First-principles data

crystal  space group  case  measured  method  remark  result
gamma-gallium monoselenide  -  biaxially strained by +1.2% in the (0001) plane  unstrained GaSe (P63/mmc): volume 24.13 Å³/atom (diffraction)  PET-OMAD-S+D3(BJ) (machine-learned potential)  -  volume 23.2 Å³/atom
boron thiophosphate (BPS4)  I222  biaxially strained by +3.6% in the (001) plane  -  CHGNet 0.3.0+D3(BJ) (machine-learned potential)  doubtful: it relaxed to a cell whose proportions differ from the given one's by over 8%  energy relative to the unstrained cell 1.712 meV/atom; mean in-plane stress, positive in tension 0.451 GPa
BiSbSTe2  R3m  biaxially strained by +2% in the (0001) plane  -  r²SCAN+D4  -  mean electron effective mass 0.25 m_e
Ru8SiGe3  P-6m2  -  -  optB88-vdW  doubtful: it includes the strain energy of another functional's geometry  formation energy 0.12 eV/atom